## tetragonal zircon BiVO$_4$, +0.8% uniaxial strain along [100]
PBEsol results
remark: without LO-TO splitting
highest phonon wavenumber at q = 0 (without LO–TO splitting): 859 1/cm
experiment: unstrained BiVO4 (I41/amd): highest zone-centre phonon = 858 cm⁻¹ (Raman)

## InGaNSb (Pmn2$_1$, #31)
PBEsol results
remark: without LO-TO splitting
highest phonon wavenumber at q = 0 (without LO–TO splitting): 613 1/cm

## Cu2ZnSnS4 (I-42m), +2.25% uniaxial strain along [100]
PET-OMat-S (machine-learned potential) results
remark: without LO-TO splitting
highest phonon wavenumber at q = 0 (without LO–TO splitting): 324 1/cm
experiment: unstrained Cu2ZnSnS4 (I-4): highest zone-centre phonon = 352 cm⁻¹ (single crystal, polarised Raman scattering)

## Ga2B6N5P3 (P3m1)
PBEsol results
remark: without LO-TO splitting
highest phonon wavenumber at q = 0 (without LO–TO splitting): 1096 1/cm

## AgTlGeF6 (P312)
BLYP results
remark: without LO-TO splitting
highest phonon wavenumber at q = 0 (without LO–TO splitting): 512 1/cm

## monteponite (CdO), +2.4% biaxial strain in the (001) plane, other dimensions held
HISS results
remark: without LO-TO splitting
highest phonon wavenumber at q = 0 (without LO–TO splitting): 261 1/cm
experiment: unstrained CdO (rocksalt, Fm-3m): highest zone-centre phonon = 262 cm⁻¹ (infrared measurements)

## Zr4AuAg (P4/mmm)
MACE-MPA-0 (machine-learned potential) results
remark: without LO-TO splitting
highest phonon wavenumber at q = 0 (without LO–TO splitting): 200 1/cm

## BaSrCrTaO$_6$ (F$\bar{4}$3m, #216)
MACE-MPA-0 (machine-learned potential) results
remark: not the ground state; without LO-TO splitting
highest phonon wavenumber at q = 0 (without LO–TO splitting): 787 1/cm

## TiS (I4$_1$md, #109)
CHGNet 0.3.0 (machine-learned potential) results
remark: without LO-TO splitting
highest phonon wavenumber at q = 0 (without LO–TO splitting): 283 1/cm

## In$_4$AlAs$_2$Bi$_3$ (Imm2, #44)
PBEsol results
remark: without LO-TO splitting
highest phonon wavenumber at q = 0 (without LO–TO splitting): 292 1/cm

## Sn$_2$InN (R3m, #160)
MACE-MPA-0 (machine-learned potential) results
remark: without LO-TO splitting
highest phonon wavenumber at q = 0 (without LO–TO splitting): 427 1/cm

## Ge$_5$Si$_2$C (P3m1, #156)
SevenNet-0 (machine-learned potential) results
remark: without LO-TO splitting
highest phonon wavenumber at q = 0 (without LO–TO splitting): 676 1/cm

## beta-cristobalite SiO$_2$ (I$\bar{4}$2d, #122), +1.5% shear strain between [110] and [001]
PBEsol results
remark: without LO-TO splitting
highest phonon wavenumber at q = 0 (without LO–TO splitting): 1104 1/cm
experiment: unstrained SiO2 (rutile (stishovite), P42/mnm): highest zone-centre phonon = 967 cm⁻¹ (Raman scattering)

## InSiTe$_2$S (C2, #5)
HSE06+D3(BJ) results
remark: without LO-TO splitting
highest phonon wavenumber at q = 0 (without LO–TO splitting): 549 1/cm

## Ca$_2$PtO$_4$ (Pbam, #55)
MACE-MPA-0 (machine-learned potential) results
remark: without LO-TO splitting
highest phonon wavenumber at q = 0 (without LO–TO splitting): 524 1/cm

## NaAgHgSiTe$_4$ (I$\bar{4}$, #82)
HISS results
remark: without LO-TO splitting
highest phonon wavenumber at q = 0 (without LO–TO splitting): 371 1/cm